In experiments on Ag (Fm-3m), the volume is 16.87 Å³/atom (diffraction). We ran r2SCAN on Ag and found that its atomic volume is 17.3 A^3/atom.

We ran r2SCAN on monoclinic Ru2 Sb3 Te1 (Pm) and found that its atomic volume is 22.1 A^3/atom.

When monoclinic Na4 O6 Sb1 Sc1 (C2) is calculated with r2SCAN, the atomic volume is 11.8 A^3/atom.

When SnGe2Si (I-42d) is calculated with r2SCAN, the atomic volume is 24.6 A^3/atom.